Computed values

Formula  Symmetry  Functional  Volume [Å³/atom]  expt.
SrSO4  I-42m  DFT (r2SCAN)  14.3  SrSO4 (Pnma): volume = 12.79 Å³/atom (diffraction)